Calculated properties

We ran DFT (PBEsol) on Nb2RuCu in P4/mmm (-3% uniaxial strain along [001], other dimensions held) and found that its calculated band gap is 0.0 eV. We ran DFT-LDA on PbSbAsO6 in P-31c, trigonal (+2.4% biaxial strain in the (0001) plane, other dimensions held) and found that its calculated band gap is 1.4 eV. We ran r2SCAN+rVV10 on Cs4P3Br3 in Cm, monoclinic and found that its calculated band gap is 2.3 eV. When AlCl3 (aluminum chloride) in C2/m, monoclinic (+0.5% uniaxial strain along [010]) is calculated with GW (G0W0 from PBE), the calculated band gap is 7.9 eV. When CaCuF3 in P2/m, monoclinic is calculated with GW (G0W0 from LDA), the calculated band gap is 5.0 eV. We ran revTPSS on Pb2SrP2O8 in R-3m, rhombohedral (on the lattice of Ba2SrP2O8) and found that its calculated band gap is 4.0 eV. We ran DFT (PBEsol) on ordered In0.75Ga0.25Te0.75Se0.25 in Immm, orthorhombic (+1.6% uniaxial strain along [100]) and found that its calculated band gap is 0.0 eV. We ran PBE0 on MoO3 in Cmcm (at 4 GPa) and found that its calculated band gap is 1.8 eV. As measured, MoO3 (α, orthorhombic, Pnma) at ambient pressure has an optical gap of 3.1 eV (powder, 298 K, approximate, UV-Vis diffuse reflectance). We ran hybrid DFT (HSE06) on cubic palladium disulfide and found that its calculated band gap is 0.0 eV. As measured, PdS2 (Pbca) has a band gap of 0.7 eV. We ran HSE06@PBE on HfGeSi2O8 in Imm2, orthorhombic (-2% biaxial strain in the (001) plane) and found that its calculated band gap is 4.7 eV. We ran PBE0@PBE on HgBe3S3Se in P3m1 and found that its calculated band gap is 2.9 eV. When In5AlAs6 in P3m1, trigonal is calculated with HSE06+D3(BJ), the calculated band gap is 0.4 eV. When α-beryllium oxide is calculated with HSE06@PBE, the calculated band gap is 9.5 eV. In the lab, BeO (P63mc) shows a band gap of 10.6 eV. When SnGeSi10 in Cm, monoclinic (+2.4% biaxial strain in the (001) plane) is calculated with DFT (PBE), the calculated band gap is 0.3 eV. We ran DFT (PBEsol) on Cd2HgS2Se in P3m1, trigonal (remark: doubtful: the gap is so narrow that the bands may be crossed or inverted) and found that its calculated band gap is 0.1 eV. We ran DFT-LDA on Hf4Ni7Ge6 in Im-3m (+4.5% biaxial strain in the (001) plane) and found that its calculated band gap is 0.0 eV.